Simulation summary

## paraelectric LiTaO3, (0001)-plane biaxial strain: +1.5%
r2SCAN results
atomic volume: 11 Å³/atom
expt.: unstrained LiTaO3 (R3c): volume = 10.57 Å³/atom (293 K, diffraction)

## AgCuGa2Se4 in I-4, at 6 GPa
PBEsol results
a: 5.603 Å
unit-cell parameter c: 10.90 Å
density: 6.079 g/cm^3
⟨d_NN⟩: 2.372 Å
shortest Ag nearest-neighbour distance: 2.511 Å
longest Ag bond length in the first coordination shell: 2.511 Å

## Ga2AlB3N6 in R3, at 1.5 GPa
HSE06@PBE results
calculated electronic band gap: 3.2 eV

## ordered Hf0.5Zr0.5N in R3m
PBEsol results
N(E) within ~0.2 eV of E_F: 0.339 states/eV per atom
average band velocity magnitude at E_F: 6.309 10⁵ m/s
direction-averaged Drude plasma frequency: 5.155 eV
intraband plasma frequency ω_p (E ∥ ab): 5.159 eV
ħω_p,c: 5.148 eV
orientationally averaged ρλ figure of merit: 12.62 10⁻¹⁶ Ω m²

## RbAg2I3 in Cmcm
PBEsol results
atomic volume: 37 Å³/atom

## Ga3 O6 Sc1 in R3, at the lattice parameters of Ga3AlO6
PBE results
⟨d_NN⟩: 1.917 Å
mean distance between the scandium site and the 6 closest atoms: 2.081 Å

## beta-Y2Si2O7 in C2/m
PBE results
atomic volume: 13 Å³/atom
expt.: volume = 12.92 Å³/atom (280 K, diffraction)

## Ag2 Ca1 I1 N1 in P4/mmm
LAK results
atomic volume: 22 Å³/atom

## Mo1 O9 W2 in Cmmm, +1.5% strain applied along the [010] axis
PBE results
calculated electronic band gap: 0.3 eV

## Mn2 Re1 Sn1 in Fm-3m
PBE results
remark: doubtful
atomic volume: 14 Å³/atom

## C2 Hf1 Si1 in P3m1
MACE-MPA-0 (machine-learned potential) results
remark: without LO-TO splitting
maximum zone-center phonon frequency (no LO-TO splitting): 716 cm^-1

## C2 Co1 N2 S2, 2D form, +3% in-plane biaxial strain
PBE results
net spin moment: 0.1 μ_B/atom

## Ca1 O4 S1 in F-43m, +1% strain applied along the [001] axis
PBE+D3(BJ) results
remark: doubtful: differences from other cells or methods may come from unequal k-meshes, smearings or other settings; without LO-TO splitting
maximum zone-center phonon frequency (no LO-TO splitting): 1087 cm^-1
expt.: unstrained Ca1 O4 S1 (Cmcm): highest zone-centre phonon = 1160 cm⁻¹ (Raman)

## chalcopyrite LiInSe2
PET-OMat-S+D3(BJ) (machine-learned potential) results
atomic volume: 26 Å³/atom

## TaMn2 in P63/mmc
TPSS results
remark: doubtful: it includes the strain energy of another functional's geometry
E_form: -0.2 eV atom⁻¹
expt.: formation enthalpy = -43.51 kJ/mol (C14 Laves, MgZn2-type, high-temperature direct synthesis calorimetry)

## Br1 Ge2 P1, 2D form
SCAN results
calculated lowest direct bandgap: 1.447 eV

## high quartz (SiO2)
WC results
atomic volume: 14 Å³/atom
expt.: volume = 13.23 Å³/atom (diffraction)

## ordered Mg0.5Zn0.5O in Pmc21
HSE06@PBE results
calculated lowest direct bandgap: 3.731 eV
expt.: Mg0.5Zn0.5O (alloy, P63mc): band gap = 4.5 eV (film)

## Mn2FePtCu4 in Pmm2
MACE-MPA-0 (machine-learned potential) results
atomic volume: 13 Å³/atom

## Cl5 Cs3 Zn1 in I4/mcm, [110] axis strained by +3%, remaining dimensions unchanged
MACE-MPA-0+D3(BJ) (machine-learned potential) results
elastic strain energy: 1.838 meV/atom
longitudinal stress in uniaxial tension (+) or compression (−): 0.544 GPa

## O4 Si1 Ti1 in P2, -2.4% strain applied along the [010] axis
r2SCAN results
calculated electronic band gap: 4.1 eV

## Al10 Mn1 Ta1 in P312
PET-OMat-S (machine-learned potential) results
atomic volume: 15 Å³/atom

## Al1 Ga4 In1 N6 in Cm
MACE-MPA-0 (machine-learned potential) results
E_form: -0.6 eV atom⁻¹

## W3MoSe8 in Imm2, -1% biaxial strain in the (001) plane
PBE+D3(BJ) results
remark: doubtful
average electron effective mass: 0.46 mₑ

## Rb4Si2GeCS2 in Cm, +0.8% uniaxial strain along [100]
PBEsol+D3(BJ) results
average electron effective mass: 0.61 mₑ

## wurtzite-derived MgGeN2, -0.75% strain applied along the [001] axis
PBEsol results
atomic volume: 12 Å³/atom

## Ag1 Co1 V1 in Imm2, (001)-plane biaxial strain: -1.5%
PBE results
remark: doubtful
a: 2.922 Å
b-axis length: 3.070 Å
unit-cell parameter c: 9.279 Å
density: 8.687 g/cm^3
⟨d_NN⟩: 2.495 Å
shortest Co nearest-neighbour distance: 2.364 Å

## Ge1 S1, 2D form, +1.5% in-plane biaxial strain
MACE-MPA-0 (machine-learned potential) results
elastic strain energy: 2.631 meV/atom
mean in-plane 2D stress (positive = tensile): 0.650 N/m

## Ag1 Cl2 Na1 in P4/mmm, (110)-plane biaxial strain: +0.8%
PBEsol results
a: 3.895 Å
unit-cell parameter c: 5.531 Å
density: 3.993 g/cm^3
⟨d_NN⟩: 2.734 Å
shortest Na nearest-neighbour distance: 2.734 Å
longest Na bond length in the first coordination shell: 2.774 Å

## Te8 V1 Zr1 in P422, -1% strain applied along the [110] axis
PBEsol results
⟨ε_⊥⟩: 0.213 %

## ordered Si1.5Ge1.5N4 in Pm, (010)-plane biaxial strain: +1.5%
PBEsol results
mean in-plane normal stress in the tension-positive convention: 6.872 GPa

## RbKH4N2 in Pm, -1.5% uniaxial strain along [100]
PBEsol results
directional harmonic mean hole mass ⟨1/m_h*⟩⁻¹: 1.423 mₑ